compound	symmetry	system	method	remark	result	measured
CrO2Cl2	P21	at a pressure of 1 GPa	rev-vdW-DF2	-	cell volume per atom 19 A^3/atom	-
GeSSe	Ima2	in the SiSSe lattice	PBEsol+D3	doubtful	hole conductivity effective mass (directional harmonic mean) 1.400 mₑ	-
CoAl8	I4/mmm	-	SevenNet-0 (machine-learned potential)	-	frequency of the lowest Γ-point optical mode (negative values denote imaginary frequencies) 96.96 cm⁻¹	-
lead zirconate	P4mm	-	optB86b-vdW	-	electron effective mass 0.33 mₑ	-
Sr2AuZn	P21/m	-	r2SCAN	-	shortest Zn–neighbor distance in the first coordination shell 2.678 angstrom; distance from Zn to its farthest first-shell neighbor 2.678 angstrom	-
Ru4NiAl5	C2/m	in the Ru4NiSi5 lattice	PBEsol	-	N(E) within ~0.2 eV of E_F 0.479 states/eV per atom; shear modulus (VRH average) 138.5 GPa; Young's modulus E in the Hill approximation 354.9 GPa; polycrystalline Poisson's ratio ν (Hill average) 0.281; longitudinal sound velocity v_l (polycrystalline) 7.460 km s⁻¹; v_t (polycrystal) 4.116 km s⁻¹	-
Ba2IrO4	I4/mmm	+1.6% biaxial strain in the (100) plane	HSE06	-	calculated energy gap 0.0 eV	Ba2IrO4 (I4/mmm): band gap 0.11 eV (film, 295 K, optical absorption edge)
Fe2InGa3Se8	C2	spins ferromagnetic	MS-PBEl	-	calculated energy gap 0.2 eV	-
CsRbBrI	P4/mmm	uniaxial strain ε = -2% along [100]	AM05	-	calculated energy gap 4.0 eV	-
AgBi2Sb	Pmmm	-	LDA	-	N(E) within ~0.2 eV of E_F 0.462 states/eV per atom	-
Ir3Pt4Cu	P4/mmm	-	HSE03	-	cell volume per atom 14 A^3/atom	-
CuAlSSe	I212121	+1% (010) biaxial strain	SevenNet-l3i5 (machine-learned potential)	-	cell volume per atom 21 A^3/atom	-
Sn3Bi	I-42d	-	r²SCAN+rVV10	-	N(E) within ~0.2 eV of E_F 0.460 states/eV per atom	-
Re3PtS4Te4	R3m	-	HSE06	-	calculated energy gap 0.0 eV	-
Pu2Ni	P-62m	-	PBEsol	not the ground state	enthalpy of formation -0.2 eV atom⁻¹	-
MgLa3N	Pmmm	-3% (010) biaxial strain	PBEsol+D3(BJ)	-	N(E) within ~0.2 eV of E_F 1.049 states/eV per atom	-
SrPtGe3	I4mm	-	rSCAN	-	N(E) within ~0.2 eV of E_F 0.319 states/eV per atom	-
ScCu7O12	Im-3	on the lattice of YCu7O12	r2SCAN	-	N(E) within ~0.4 eV of E_F 0.383 states/eV per atom	-
ScLuO3	R-3c	-	PBEsol	without LO-TO splitting	highest Γ-point phonon frequency 620 cm⁻¹	-
FeGaI6	Cm	-	HSE06+D3	-	calculated energy gap 2.1 eV	-
La2Ir3CuGa4	P-4m2	-1% biaxial strain in the (110) plane	HSE06	-	cell volume per atom 19 A^3/atom	-
CsLi2I3	P-4m2	-	r2SCAN	-	enthalpy of formation -1.6 eV atom⁻¹	-
BaMn2Al2	I4/mmm	in the BaMn2Sn2 lattice	HSE06	-	N(E) within ~0.2 eV of E_F 0.602 states/eV per atom; maximum site-projected spin moment 4.716 Bohr magnetons	-
SrNiH6	R-3m	-	r²SCAN+rVV10	-	optical transition energy (median) 5.333 eV	-
MnNiS2	P-4m2	-	LDA (VWN)	-	calculated energy gap 0.0 eV	-
Ti2InC	R3m	-	r2SCAN	-	enthalpy of formation -0.8 eV atom⁻¹	-
Sc2Pd3ZnSi4	P-4m2	-	r2SCAN	-	N(E) within ~0.2 eV of E_F 0.300 states/eV per atom; shear modulus (VRH average) 53.92 GPa; Young's modulus E in the Hill approximation 143.1 GPa; elastic stiffness constant C11 189.4 GPa; elastic stiffness constant C12 95.51 GPa; elastic stiffness constant C13 112.7 GPa	-
NbRu2Li	Fm-3m	in the NbRu2Zn lattice	PET-OMat-S (machine-learned potential)	-	shear modulus (VRH average) 50.54 GPa; Young's modulus E in the Hill approximation 136.8 GPa; elastic stiffness constant C11 212.9 GPa; elastic stiffness constant C12 125.7 GPa; elastic stiffness constant C44 55.82 GPa; polycrystalline Poisson's ratio ν (Hill average) 0.353	-
TiMn4Mo	F-43m	-	TPSS	-	cell volume per atom 12 A^3/atom	-
CaPb2Te3	P-3m1	-	HSE06	-	elastic stiffness constant C33 62.44 GPa; elastic stiffness constant C44 36.78 GPa; polycrystalline Poisson's ratio ν (Hill average) 0.250; longitudinal sound velocity v_l (polycrystalline) 3.301 km s⁻¹; v_t (polycrystal) 1.905 km s⁻¹; Debye temperature derived from elastic moduli 194.2 K	-
Sc4InSnC2	P-6m2	-	GAM	-	cell volume per atom 19 A^3/atom	-
P3Cl14Br	I4/m	uniaxial strain ε = -2% along [110]	HSE06	-	calculated energy gap 2.8 eV	-